First-principles data

1. LuCu2Tl (space group Fm-3m): PET-OMAD-S (machine-learned potential) (remark: without LO-TO splitting) maximum zone-center phonon frequency (no LO-TO splitting) 147 cm^-1
2. ZrBaO2 (space group R3m), -2% uniaxial strain along [0001]: rev-vdW-DF2 (remark: doubtful) electronic density of states near the Fermi level (within about 0.2 eV) 0.343 states/eV per atom
3. InScAl2N4 (space group P3m1), at 6 GPa: HSE06 hybrid DFT theoretical energy band gap 2.78 eV
4. In3PSb2 (space group P3m1): PET-OMat-S (machine-learned potential) polycrystalline shear modulus in the Voigt-Reuss-Hill approximation 20.42 GPa, Young's modulus (Voigt–Reuss–Hill average) 52.59 GPa, elastic stiffness c11 72.79 GPa, elastic stiffness c12 28.70 GPa, elastic stiffness c13 21.00 GPa, elastic stiffness c33 84.56 GPa
5. beta-Ga2Se3 (space group Cc), -0.75% biaxial strain in the (001) plane: DFT (PBEsol) ΔE vs. the undeformed cell 0.903 meV atom⁻¹, average in-plane stress (tensile positive) -0.621 GPa
6. GaInZn3O6 (space group R3m), +1.5% uniaxial strain along [0001]: PBE+D3(BJ) direction-averaged hole mass mh (harmonic mean) 0.876 m_0
7. BaPbHfZrO6 (space group Pmmm), +2% uniaxial strain along [010], other dimensions held: r2SCAN meta-GGA (remark: doubtful) direction-averaged hole mass mh (harmonic mean) 1.742 m_0
8. TiVO4 (space group Pmn21): r2SCAN+D3(BJ)-ATM maximum site-projected spin moment 0.770 μB
9. Mn2AsP2 (space group P63/mmc): rev-vdW-DF2 electronic density of states near the Fermi level (within about 0.2 eV) 0.732 states/eV per atom
10. CuCdPtLa (space group F-43m): DFT (PBEsol) atomic volume 20.1 Å^3/atom
11. TaWZrC3 (space group P3m1): DFT (PBE) atomic volume 11.4 Å^3/atom
12. Al3GaNi2 (space group Pmmm), at 3 GPa: revPBE atomic volume 15.3 Å^3/atom
13. Al3P2As (space group P3m1): WC theoretical lowest direct bandgap 2.374 eV
14. ScGa5N6 (space group R3): MACE-MPA-0 (machine-learned potential) atomic volume 12.0 Å^3/atom
15. α-PbO2-type SnO2: DFT-LDA static relative permittivity 12.4 [experiment: SnO2 (cassiterite, P42/mnm): static permittivity = 14 (natural mineral, dielectric-liquid separation method)]
16. SnPS3 (space group P21/c), +0.75% biaxial strain in the (001) plane: DFT (PBE) lattice parameter a 6.676 Å, b-axis length 7.763 Å, lattice constant c 11.40 Å, volumetric mass density 3.338 g/cm3, average distance from each atom to its closest neighbor 2.187 Å, shortest S–neighbor distance in the first coordination shell 2.030 Å [experiment: unstrained SnPS3 (monoclinic, second modification): density = 3.57 g/cm³ (X-ray density)]
17. NbTaO4 (space group Pmn21): PET-MAD-S 1.6 (machine-learned potential) lowest zone-center optical phonon frequency (negative if imaginary) 81.25 cm^-1
18. NbTaLi2O6 (space group C2), +3% uniaxial strain along [001], other dimensions held: PET-MAD-S 1.6 (machine-learned potential) ΔE vs. the undeformed cell 3.526 meV atom⁻¹, uniaxial normal stress (compression negative) 3.016 GPa
19. 2H-WSe2, -3.6% biaxial strain in the (0001) plane: PBE+D3(BJ) atomic volume 18.7 Å^3/atom [experiment: unstrained WSe2 (P63/mmc): volume = 20.26 Å³/atom (diffraction)]
20. ThCr2Si2-type BaPd2As2 (space group I4/mmm), +3.6% biaxial strain in the (001) plane: revPBE electronic density of states near the Fermi level (within about 0.2 eV) 0.439 states/eV per atom
21. cotunnite-type CaH2, -0.8% biaxial strain in the (010) plane: PET-OMat-S (machine-learned potential) ΔE vs. the undeformed cell 0.530 meV atom⁻¹, average in-plane stress (tensile positive) -0.879 GPa
22. Sn (space group I4/mmm): DFT (PBEsol) atomic volume 37.0 Å^3/atom [experiment: Sn (I41/amd): volume = 27.06 Å³/atom (298 K, diffraction)]
23. Ge2CO2 (space group I-4m2), +0.5% biaxial strain in the (001) plane: PBE+D3(BJ) lattice parameter a 3.146 Å, lattice constant c 12.31 Å, volumetric mass density 5.158 g/cm3, average distance from each atom to its closest neighbor 1.849 Å, shortest Ge–neighbor distance in the first coordination shell 1.826 Å, distance from germanium to the furthest atom in its first coordination sphere 1.944 Å
24. Bi2LiRbO6 (space group R3): DFT (PBEsol) formation energy -1.08 eV per atom